Simulation summary

Task: estimate the DFT (r2SCAN) result for Cs$_3$Mn$_4$Co$_4$As$_7$ [P4/mmm, #123].
Answer: volume 22.7 Å³/atom

Task: estimate the DFT (r2SCAN) result for La$_3$Ir$_7$B$_2$ [R-3m, #166].
Answer: volume 16.6 Å³/atom

Task: estimate the DFT (r2SCAN) result for C16 Zr$_2$Fe.
Answer: volume 19.0 Å³/atom
Measurements on it find a volume of 19.01 Å³/atom (diffraction).

Q: What does r2SCAN+D4 give for NH4PBr4 [C2/m]?
A: The volume is 21.1 Å³/atom.

Q: What does r2SCAN+U+rVV10 give for Cr(OH)F$_2$·H$_2$O [Cmc2$_1$, #36]?
A: The volume is 9.1 Å³/atom.

Q: What does DFT (r2SCAN) give for LiClO4 [P-43m]?
A: The volume is 11.2 Å³/atom.
When LiClO4 (Pnma) is measured, the volume is 12.05 Å³/atom (diffraction).

Q: What does DFT (r2SCAN) give for Hf$_4$In$_3$ [P6/mmm, #191]?
A: The volume is 21.5 Å³/atom.

Task: estimate the r2SCAN+U result for Ba6Cr5SiO16 [R3].
Answer: volume 14.5 Å³/atom

Q: What does DFT (PBEsol) give for Tl$_2$Hg$_3$S$_4$ [C2/c, #15]?
A: The volume is 25.1 Å³/atom.
As measured, Tl2Hg3S4 (C2/c) has a volume of 25.07 Å³/atom (293 K, diffraction).

Task: estimate the DFT (r2SCAN) result for CaMn$_2$ [P6$_3$/mmc, #194].
Answer: volume 21.7 Å³/atom

Q: What does DFT (r2SCAN) give for CuZnAl$_4$Sb$_5$ [I-4, #82]?
A: The volume is 26.9 Å³/atom.

Q: What does DFT (PBE) give for Mn2VCl6 [P-31m]?
A: The volume is 26.1 Å³/atom.